crystal, space group, measured, theory, volume [Å³/atom]
NiAs-type CrSe, "P63/mmc, #194", volume = 17.97 Å³/atom (diffraction), DFT (r2SCAN), 19.3
FeLi2F4, "I4/mmm, #139", -, r²SCAN+U, 12.4
AgAlTi2O6, R-3, -, DFT (r2SCAN), 11.0
NbTiLaCaO6, "Cc, #9", -, DFT (r2SCAN), 12.3